Simulation summary

tetragonal Ca2AlTaO6 (I4/m), pressurized to 4 GPa by LDA → unit-cell parameter a 5.263 Å, unit cell dimension c 7.632 Å, mass density 6.034 g/cm3, nearest-neighbor distance averaged over all atoms 1.977 Å, smallest first-neighbour distance of oxygen 1.861 Å, maximum distance from O to its first-shell neighbors 1.957 Å
H2Sb2HfO6 (P-3m1) by HSE06@PBE → computed E_g^dir 4.724 eV
indium monoselenide, freestanding sheet by PBEsol → E_vac − E_VBM 6.0 eV
monoclinic ordered Mg0.25Zn0.75O (Pm), [100]–[001] shear strain: +1.5% by PBE → computed E_g^dir 1.285 eV [expt.: Mg0.25Zn0.75O (alloy, P63mc): band gap 3.83 eV (film, optical absorption)]
orthorhombic Ta3WS8 (Imm2), (010) in-plane biaxial strain of +2.4% by PBE+D3(BJ) → unit-cell parameter a 3.347 Å, unit-cell edge length b 23.28 Å, unit cell dimension c 5.799 Å, mass density 7.225 g/cm3, nearest-neighbor distance averaged over all atoms 2.461 Å, smallest first-neighbour distance of sulfur 2.436 Å
VB (Fm-3m) by PBE → bulk modulus B_0 233 GPa
PbZrO3 (P4mm) by LDA → directionally averaged hole effective mass (harmonic mean) 0.541 m0
orthorhombic water (C222_1) by LDA → heat of formation -1.4 eV atom⁻¹ [expt.: H2O (ice, P63/mmc): formation enthalpy -292.05 kJ/mol (298 K)]
alpha-tungsten carbide, pressurized to 12 GPa by r2SCAN → ρλ along the c-axis 28.32 10⁻¹⁶ Ω m²
manganese phosphorus trisulfide, freestanding sheet by r2SCAN → largest atomic spin magnetic moment 3.475 Bohr magnetons
δ-tungsten mononitride, (0001) in-plane biaxial strain of +3% by PET-MAD-S 1.6 (machine-learned potential) → minimum optical phonon frequency ω_min at the Γ point (imaginary modes negative) 369.1 cm-1
hexagonal RbFeCl3 (P6_3/mmc), (0001) in-plane biaxial strain of +1% by MACE-MPA-0 (machine-learned potential) → volume 27 Å³ per atom
tetragonal HfZrSi2O8 (I-4m2) by PBE (remark: doubtful) → electron effective mass 2.12 m0
cubic HfO2 (Fm-3m) by PW91 (remark: doubtful: it includes the strain energy of another functional's geometry) → relative energy vs. the Pca21 polymorph 62.28 meV atom⁻¹
monoclinic Pt3PdGe2Si2 (Pm) by PBE → N(E) within ~0.2 eV of E_F 0.249 states/eV per atom
trigonal ordered Ga0.5Al0.5N (P3m1), under biaxial strain of -1.5% in the (0001) plane, other dimensions fixed by PBE → nearest-neighbor distance averaged over all atoms 1.908 Å, smallest first-neighbour distance of gallium 1.925 Å, maximum distance from Ga to its first-shell neighbors 1.972 Å